DFT results

Crystal, Space group, Case, Method, Remark, Volume [Å³ per atom], measured
ordered InP₀.₅As₀.₅, R3m, +1% [112̄0] uniaxial strain, GFN1-xTB (tight binding), -, 27.3, -
Bi₃AsSe₃Te₃, R3m, -, PBE+D3(BJ), -, 29.1, -
ordered Sn₀.₂₅Si₀.₇₅, Fmm2, -, PET-OMat-S (machine-learned potential), -, 25.1, -
Zr₂LaNaO₆, Amm2, -, GGA-PBEsol, -, 13.9, -
Ge₂BiSbTe₅, R3m, -, r²SCAN+rVV10, -, 31.1, -
LaOI (lanthanum oxide iodide), P4/nmm, -, GGA-PBEsol, -, 25.9, volume = 26.12 Å³/atom (diffraction)
wurtzite BeSe, P63mc, +3% biaxial strain in the (0001) plane, GGA-PBEsol, -, 17.8, -
Au₂Ba, P6/mmm, -, PBE+D3, -, 27.7, volume = 27.44 Å³/atom (diffraction)
BiNaSe₂, P4/mmm, -, GGA-PBE, -, 26.4, -
Re₂YSiC, Cmcm, under biaxial strain of +2% in the (001) plane, GGA-PBE, -, 16.0, -
As, Pm-3m, -, LDA, -, 19.2, "As (R-3m): volume = 21.30 Å³/atom (4 K, diffraction)"
Au (gold), -, -, LDA, doubtful, 16.9, "volume = 16.88 Å³/atom (293 K, diffraction)"
Al₃AuHf₂, R3̄m, -, MACE-MPA-0 (machine-learned potential), -, 17.5, -
ordered GaTe₀.₂₅Se₀.₅S₀.₂₅, P3m1, -, PBE+D3(BJ), -, 25.1, -
Mo₂WTaS₈, P3m1, -, rev-vdW-DF2, -, 18.2, -
PbSi₅C₃Ge₃, P3m1, +1.5% [11̄00] uniaxial strain, GGA-PBEsol, -, 16.9, -